Ti4C2GeSn (P-6m2, #187) was studied in SCAN, where its mean density of states in a window of roughly ±0.2 eV centred on EF equals 0.396 states/eV per atom.
TiZn2Ge (P4/mmm, #123) (at the lattice parameters of HfZn2Ge) was studied in PBEsol, where its intrinsic resistivity at 300 K equals 14.6 μΩ cm.
Within PET-OMat-S (machine-learned potential), InBiSe2 (R3m, #160) is found to have a formation energy of -0.37 eV atom⁻¹.
V2Rh (Fd-3m, #227) was studied in r2SCAN (remark: doubtful; without LO-TO splitting), where its highest Γ-point phonon frequency equals 486 1/cm.
Within AM05, LaAlCl6 (Fm-3m, #225) is found to have a formation energy of -1.82 eV atom⁻¹.
Within PBEsol, TaRuIrCo (Pmmm, #47) is found to have an intrinsic resistivity at 300 K of 12.8 μΩ cm.
CaMgSe2 (R3m, #160) was studied in LDA, where its formation energy equals -1.62 eV atom⁻¹.
Within HSE06, In2AlSb3 (P3m1) is found to have a computed electronic band gap of 0.78 eV.
La2CuPtAu2Ge4 (C222) was studied in HSE06, where its cell volume per atom equals 19.8 Å³ per atom.
Within MACE-MPA-0 (machine-learned potential), ZrSi (Cmcm, #63) (remark: doubtful: it relaxed to a cell whose proportions differ from the given one's by over 8%) is found to have a cell volume per atom of 20.1 Å³ per atom. As measured, ZrSi (Cmcm) has a volume of 17.49 Å³/atom (diffraction).
CuNiIn3 (P3m1) was studied in r²SCAN+rVV10, where its cell volume per atom equals 18.0 Å³ per atom.
LiAgC2 (P-6m2, #187) was studied in AFQMC, where its E_coh equals 4.564 eV atom⁻¹.
MoNi2Zn (P4/mmm, #123) was studied in PBEsol, where its computed electronic band gap equals 0.00 eV.
Within HSE06, InS (Pnnm) (-2.4% biaxial strain in the (100) plane) (remark: doubtful: the result may owe much to the strain of another method's geometry) is found to have a computed lowest direct band-gap energy E_dir of 2.754 eV. In the lab, unstrained InS (orthorhombic, Pnnm) shows a smallest direct gap of 2.58 eV (single crystal, 10 K, optical absorption).
Pb2WO5 (C2/c, #15) was studied in PBEsol, where its average distance from the Pb site to its 6 nearest neighbors equals 2.513 Å.
LaAgNiZn (R3m, #160) was studied in HSE06, where its mean density of states in a window of roughly ±0.2 eV centred on EF equals 0.514 states/eV per atom and its ⟨vF⟩ equals 5.307 10⁵ m/s.